DFT results

Q: What does DFT (LDA) give for trigonal PtS₂ (P3̄m1)?
A: The atomic volume is 16.5 A^3/atom.
Experimentally, it has a volume of 18.26 Å³/atom (diffraction).

Q: What does DFT (r2SCAN) give for orthorhombic SnGeSi₂O₈ (Imm2) (under an applied pressure of 5 GPa)?
A: The CBM effective mass is 0.34 m0.

Task: estimate the GFN1-xTB (tight binding) result for orthorhombic B₃N₂P (Imm2).
Answer: Hill shear modulus 230.3 GPa and E_VRH 538.7 GPa

Task: estimate the WC result for rhombohedral RbLiNb₂O₆ (R3).
Answer: heat of formation -2.64 eV per atom

Q: What does DFT-PBE give for tetragonal HfZrV₂O₈ (P422)?
A: The average DOS within approximately ±0.4 eV of the Fermi level is 0.221 states/eV per atom, the spin polarisation near the Fermi level is 98.36 % and the maximum local spin moment is 1.054 μB.

Q: What does PET-MAD-S 1.6 (machine-learned potential) give for tetragonal YTlTe₂ (I4/mcm)?
A: The heat of formation is -1.07 eV per atom.

Q: What does revPBE give for tetragonal Sr₂AgO₄ (I4/mmm) (uniaxial strain ∥ [100]: +1.5%) (remark: doubtful)?
A: The average DOS within approximately ±0.2 eV of the Fermi level is 0.158 states/eV per atom.

Task: estimate the DFT-PBEsol result for monoclinic Mg₃CuO₄ (Cm).
Answer: average DOS within approximately ±0.4 eV of the Fermi level 0.242 states/eV per atom

Task: estimate the HSEsol result for monoclinic Ge₄S₂TeSe (Pm).
Answer: theoretical band gap 1.15 eV

Task: estimate the DFT (LDA) result for trigonal InGaSbAs (P3m1).
Answer: average DOS within approximately ±0.2 eV of the Fermi level 0.120 states/eV per atom

Q: What does DFT (LDA) give for TaNbV2O10 (Pm) (remark: doubtful: it includes the strain energy of another functional's geometry)?
A: The heat of formation is -2.83 eV per atom.

Task: estimate the rigid-ion Morse (force field) result for rutile GeO₂ (uniaxial strain ∥ [100]: +1%).
Answer: atomic volume 9.4 A^3/atom
When unstrained GeO2 (P42/mnm) is measured, the volume is 9.26 Å³/atom (diffraction).

Task: estimate the DFT (r2SCAN) result for rutile PdO₂ (remark: doubtful: it includes the strain energy of another functional's geometry).
Answer: heat of formation -0.45 eV per atom

Task: estimate the PET-OMat-S (machine-learned potential) result for cubic CoAuCuIn (F4̄3m).
Answer: compression modulus 123 GPa

Q: What does PW91 give for cubic ordered Ge₀.₅Si₀.₅O₂ (F4̄3m)?
A: The CBM effective mass is 0.57 m0.

Task: estimate the DFT-PBE result for Cs2Li2SiO4 (P-1) (-2.4% biaxial strain in the (100) plane).
Answer: CBM effective mass 0.46 m0

Q: What does DFT-PBEsol give for tetragonal FeMn₃Zn₄ (P4/mmm) ((001)-plane biaxial strain: +3%)?
A: The net magnetic moment μ is 1.33 μB per atom.

Q: What does PBE+rVV10L give for monoclinic As₂S₃ (C2/m)?
A: The hole effective mass mh* harmonically averaged over directions is 0.401 m0.

Task: estimate the DFT-PBEsol result for BaNbSb2 (I4/mmm).
Answer: crystal density 6.803 g cm⁻³, mean nearest-neighbor separation 3.023 angstrom, unit-cell parameter a 4.217 angstrom, cell length c 26.01 angstrom and Nb-site bond length averaged over the 8 nearest neighbours 2.915 angstrom

Q: What does HSE06@PBE give for a two-dimensional (2D) nanosheet of Ge₂NCl (both in-plane lattice constants changed by -1%)?
A: The ionisation energy is 4.99 eV.

Q: What does AM05 give for tetragonal BaSrHf₂O₆ (P4/mmm) (+1.6% [100] uniaxial strain, lateral dimensions fixed)?
A: The total energy per atom referenced to zero strain is 3.837 meV per atom and the axial stress under uniaxial loading (tensile positive) is 5.261 GPa.

Task: estimate the DFT (LDA) result for orthorhombic In₂GaPSb₂ (Imm2).
Answer: atomic volume 28.8 A^3/atom

Q: What does DFT (LDA) give for hexagonal MgGeSe₂ (P6̄m2)?
A: The average DOS within approximately ±0.2 eV of the Fermi level is 0.385 states/eV per atom.

Task: estimate the DFT (r2SCAN) result for trigonal CdZn₂Se₃ (P3m1) (uniaxial strain ∥ [112̄0]: +1.5%).
Answer: theoretical band gap 1.29 eV

Q: What does DFT-PBEsol give for rhombohedral NaSbTe₂ (R3̄m) (remark: doubtful)?
A: The hole effective mass mh* harmonically averaged over directions is 0.468 m0.

Task: estimate the DFT (r2SCAN) result for ThB2C (R-3m).
Answer: lowest optical phonon frequency at Γ (imaginary shown as negative) 95.96 cm^-1

Q: What does PET-OMAD-S (machine-learned potential) give for trigonal GaNbC₂ (P3m1)?
A: The atomic volume is 13.4 A^3/atom.

Task: estimate the DFT-PBE result for monoclinic HfSnTe₂Se₂ (C2).
Answer: theoretical direct gap Eg,dir 0.447 eV

Q: What does DFT (r2SCAN) give for Na3LiNb4O12 (C2)?
A: The unit-cell parameter a is 5.554 angstrom, the cell parameter along the b axis is 9.019 angstrom, the cell length c is 10.77 angstrom, the crystal density is 3.938 g cm⁻³, the mean nearest-neighbor separation is 1.973 angstrom and the cell angle beta (conventional cell) is 90.88 deg.

Task: estimate the BLYP result for tetragonal RuIrO₄ (P4̄2₁m) (under biaxial strain of +3% in the (110) plane, other dimensions fixed).
Answer: average DOS within approximately ±0.4 eV of the Fermi level 0.525 states/eV per atom

Task: estimate the DFT (r2SCAN) result for tetragonal LuBa₂Cu₃O₆ (P4/mmm) (under biaxial strain of -2.4% in the (001) plane, other dimensions fixed) (remark: doubtful: the average over energy may be far from the value at the Fermi level itself, and can even change the other way).
Answer: average DOS within approximately ±0.4 eV of the Fermi level 0.181 states/eV per atom

Task: estimate the PET-MAD-S 1.6 (machine-learned potential) result for LiAg2Al (Pm-3m).
Answer: Hill shear modulus 33.34 GPa, E_VRH 86.68 GPa, maximum zone-centre vibrational frequency of the computational cell 381.6 cm^-1, ΔE vs. Fm3̄m order 47.27 meV per atom and Poisson's ratio (Hill) 0.300